Al5InP6 (space group Cm, #8) by PET-OMAD-S (machine-learned potential) (remark: without LO-TO splitting) => maximum zone-center phonon frequency (no LO-TO splitting) 448 cm^-1
WHfSiC (space group Pmmm, #47) by PBE => θ_D from the mean sound velocity 323.6 K
hcp Au (space group P63/mmc), -1.6% biaxial strain in the (11-20) plane by PBE+D3 => average volume per atom 17.1 A^3/atom; vs experiment: unstrained Au (P63/mmc): volume 17.77 Å³/atom (diffraction)
AlBAs2 (space group R3m), +1.5% uniaxial strain along [0001] by LDA => E(ε) − E(0) 2.689 meV/atom, tension-positive uniaxial stress 3.214 GPa